Task: estimate the MS2 result for BiTiO3 (R-3c, rhombohedral).
Answer: calculated energy gap 0.0 eV

Task: estimate the GGA-PBE result for Rb4AgCl5 (Immm, orthorhombic) (remark: doubtful).
Answer: reciprocal of the direction-averaged inverse hole effective mass 3.394 mₑ

Q: What does PET-MAD-S 1.6 (machine-learned potential) give for LiGa3 (Pm-3m, cubic)?
A: The V/N is 16 A^3/atom.

Q: What does PET-MAD-S 1.6 (machine-learned potential) give for SnCuPF (P4/mmm, tetragonal)?
A: The ΔH_f is -0.7 eV atom⁻¹.

Task: estimate the PET-OMAD-S (machine-learned potential) result for Ta2O5 (Cmmm) (+3% uniaxial strain along [100]) (remark: without LO-TO splitting).
Answer: highest Γ-point phonon frequency 823 cm-1

Q: What does GGA-PBE give for CsInClBr (P4mm, tetragonal) (remark: doubtful: it includes the strain energy of another functional's geometry)?
A: The ΔH_f is -1.3 eV atom⁻¹.

Task: estimate the r²SCAN result for cubic MnZrF6 (Fm-3m, cubic).
Answer: maximum local spin moment 4.642 μB

Q: What does r²SCAN give for CdZn4S3Se2 (R3m, rhombohedral)?
A: The V/N is 22 A^3/atom.

Task: estimate the LDA result for MnFe2Co4Ni5 (Pmmm, orthorhombic) (uniaxially strained by +1.2% along [001]).
Answer: mean density of states in a window of roughly ±0.4 eV centred on E_F 1.214 states/eV per atom, spin polarization near E_F -8.18 % and maximum local spin moment 2.585 μB

Q: What does GGA-PBE give for InAl2As3 (Imm2, orthorhombic)?
A: The calculated energy gap is 0.8 eV.

Task: estimate the SevenNet-l3i5 (machine-learned potential) result for KScTi2O6 (Amm2, orthorhombic).
Answer: lowest zone-center optical phonon frequency (negative if imaginary) -90.01 cm-1

Q: What does GGA-PBEsol give for delta-Al3Pd2 (P-3m1, trigonal)?
A: The V/N is 16 A^3/atom.

Task: estimate the LDA result for Ge2BiSbTe5 (R3m, rhombohedral).
Answer: ΔH_f -0.1 eV atom⁻¹

Task: estimate the PW91 result for ZrTi3Si3Ge (Pm) (+0.75% biaxial strain in the (010) plane).
Answer: mean density of states in a window of roughly ±0.2 eV centred on E_F 0.313 states/eV per atom

Q: What does r²SCAN give for LaZnSbS (P4/nmm, tetragonal) (ε_biax = -4.5% in the (100) plane, all other strains zero)?
A: The calculated energy gap is 0.0 eV.

Task: estimate the GGA-PBE result for beta-Ga2Se3.
Answer: calculated direct band gap 0.788 eV
In the lab, it shows a band gap of 1.98 eV (β, 300 K, electrical).

Task: estimate the PBE+U result for Cr2AgO4 (Fd-3m, cubic).
Answer: unit-cell parameter a 8.728 Å

Q: What does WC give for ZrTi2SnO8 (Imm2, orthorhombic)?
A: The ΔH_f is -2.9 eV atom⁻¹.

Q: What does PET-OMat-S (machine-learned potential) give for Ag3Cu3Sn2 (Pmm2, orthorhombic) (remark: without LO-TO splitting)?
A: The highest Γ-point phonon frequency is 176 cm-1.

Q: What does SevenNet-0 (machine-learned potential) give for BaSrRuO4 (I4mm, tetragonal)?
A: The V/N is 15 A^3/atom.

Q: What does GGA-PBEsol give for cubic InN (uniaxially strained by +1.5% along [110]) (remark: without LO-TO splitting)?
A: The highest Γ-point phonon frequency is 452 cm-1.
As measured, InN (F-43m) has a highest zone-centre phonon of 457 cm⁻¹ (film, Raman scattering).

Task: estimate the GW (G0W0@PBE) result for MgHfO3 (Pm-3m, cubic).
Answer: calculated energy gap 1.7 eV

Task: estimate the GGA-PBE result for AuCuSn8 (C222, orthorhombic) (ε_biax = +0.5% in the (001) plane) (remark: doubtful).
Answer: strain perpendicular to the (001) plane -0.380 %

Task: estimate the GGA-PBEsol result for LiH (P63/mmc, hexagonal) (remark: doubtful).
Answer: mean nearest-neighbour (NN) spacing 1.865 Å, unit-cell parameter a 3.230 Å, c 4.037 Å and average Li-site bond length (4 nearest neighbors) 1.903 Å